| Formula | Space group | System | Method | Remark | Result | experiment |
|---|---|---|---|---|---|---|
| Ba-Cd compound BaCd<sub>2</sub> | Imma, no. 74 | - | PBEsol | - | density of states within about 0.4 eV of the Fermi energy 0.774 states/eV per atom; G<sub>Hill</sub> 8.93 GPa; E<sub>VRH</sub> 24.57 GPa; Poisson's ratio (Voigt–Reuss–Hill average) 0.375; longitudinal wave speed c<sub>L</sub> in a polycrystal 2.595 km/s; shear sound speed (polycrystalline) 1.160 km/s | - |
| indium aluminum phosphide (In<sub>5</sub>AlP<sub>6</sub>) | Pm, no. 6 | under biaxial strain of +2.25% in the (010) plane, other dimensions fixed | HSE06 | - | computed direct gap E<sub>g</sub>,dir 1.369 eV; harmonic average of the effective mass of holes over crystal directions 0.207 m_0; energy relative to the unstrained structure 12.62 meV per atom; mean in-plane stress (negative in compression) 3.533 GPa | - |
| Rb<sub>2</sub>CuAuCl<sub>2</sub>Br<sub>4</sub> | I4/mmm, no. 139 | pressurized to 0.5 GPa | r2SCAN | - | volume per atom 29.3 Å3/atom | - |
| Cu<sub>2</sub>SiSe<sub>4</sub> | I-42m, no. 121 | - | HSE06 | doubtful: it includes the strain energy of another functional's geometry | formation energy per atom -0.22 eV/atom | - |
| Ba<sub>2</sub>Sr<sub>2</sub>Se<sub>3</sub>Te | Pmmm, no. 47 | ε<sub>biax</sub> = -1% in the (001) plane | r2SCAN | doubtful | CBM effective mass 0.39 m_0 | - |
| Ca2Rh3Zn | R-3m | +2% uniaxial strain along [0001] | SOGGA | - | density of states within about 0.2 eV of the Fermi energy 0.975 states/eV per atom; energy relative to the unstrained structure 3.488 meV per atom; σ<sub>uniaxial</sub> (tensile > 0) 3.209 GPa | - |
| YAlGeO<sub>5</sub> | Pbam, no. 55 | ε<sub>biax</sub> = +4.5% in the (010) plane | PBEsol | - | volume per atom 11.2 Å3/atom | - |
| Ta-Mo compound Ta<sub>5</sub>Mo<sub>3</sub> | P4/mmm, no. 123 | - | EAM (force field) | - | elastic stiffness coefficient c<sub>44</sub> 94.25 GPa; largest normal-mode wavenumber at the simulation cell's Brillouin-zone center 227.0 cm⁻¹; Poisson's ratio (Voigt–Reuss–Hill average) 0.329; longitudinal wave speed c<sub>L</sub> in a polycrystal 4.675 km/s; shear sound speed (polycrystalline) 2.361 km/s; θ<sub>D</sub>^el 306.3 K | - |
| calcium magnesium copper arsenide (CaMgCu<sub>2</sub>As<sub>2</sub>) | P-3m1, no. 164 | - | MACE-MPA-0 (machine-learned potential) | - | volume per atom 18.5 Å3/atom | - |
| calcium yttrium selenide (CaYSe<sub>2</sub>) | R-3m, no. 166 | - | MS0 | - | density of states within about 0.2 eV of the Fermi energy 0.362 states/eV per atom; Fermi velocity averaged over the Fermi surface 6.347 10⁵ m/s | - |
| sodium lead iodide (Na<sub>2</sub>PbI<sub>4</sub>) | Imma, no. 74 | Imma atomic arrangement with 62% mixed pairs | SCAN+rVV10 | - | computed bandgap 1.63 eV | - |
| C<sub>2</sub>H<sub>9</sub>N<sub>11</sub>O<sub>8</sub> | C2/c, no. 15 | pressurized to 0.5 GPa | r²SCAN+D3(BJ) | - | a 11.52 angstrom; lattice parameter b 8.084 angstrom; D<sub>calc</sub> 1.984 g/cm^3; average distance from each atom to its closest neighbor 1.142 angstrom; minimum first-shell distance around C 1.311 angstrom; maximum distance from C to its first-shell neighbors 1.369 angstrom | C2H9N11O8 (C2/c): a = 11.892, b = 8.131, c = 13.038 Å (295 K, X-ray diffraction, on the paper's own axes) |